{"compound": "B27 BFe", "method": "r²SCAN", "bulk modulus [GPa]": 238, "measured": "bulk modulus 248 GPa (powder, X-ray diffraction in a diamond anvil cell to 24 GPa)"}
{"compound": "tetragonal Al2O6SrTh", "space_group": "P4/nbm", "method": "r²SCAN", "energy of formation [eV/atom]": -3.6}
{"compound": "monoclinic Ba7Na2S7Si2", "space_group": "P2_1/m", "method": "r²SCANh", "net moment [μB/atom]": 0.0}
{"compound": "CaY7Mn7ThO24", "space_group": "P1", "method": "r²SCANh", "volume [Å³/atom]": 12}